Simulation summary

1. D022 VNi3: OFR2 magnetic moment 0.00 μ_B/atom
2. rutile magnesium difluoride: HSE06 (remark: of the electrons alone, at long wavelengths) index of refraction (n) 1.38, linear birefringence 0.0121 [lab value: refractive index 1.37 (at 2300 nm), size of the birefringence 0.012 (single crystal, at 589.3 nm)]
3. BaZnOS (Cmcm), on the r2SCAN structure: HSE06 with spin-orbit coupling theoretical band gap 3.40 eV [lab value: optical gap 3.9 eV (give or take 0.3, at an unstated temperature, by diffuse-reflectance spectroscopy)]
4. Cs2TlAgBr6 (Fm-3m): LDA lattice constant a 10.820 Å [lab value: a = 11.08 Å]
5. Ag8SnSe6 (Pmn21): SCAN (remark: it relaxed far from the starting structure) V/N 23.0 Å³ per atom [lab value: volume 22.80 Å³/atom (diffraction)]
6. 3C-carborundum: r2SCAN+rVV10 top Γ-point phonon frequency ν_max with the long-range dipole-dipole (LO-TO) correction 982 1/cm, zone-centre longitudinal optic mode frequency 982 1/cm [lab value: zone-centre LO phonon 972 cm⁻¹ (cubic)]
7. Sc2Al (P63/mmc): optB88-vdW enthalpy of formation -0.38 eV per atom
8. holmium vanadate (#141): HSE06 elastic stiffness c33 334 GPa, elastic stiffness c44 51.2 GPa, elastic stiffness c66 20.4 GPa [lab value: C33 310.5 GPa, C44 48.5 GPa, C66 16.07 GPa]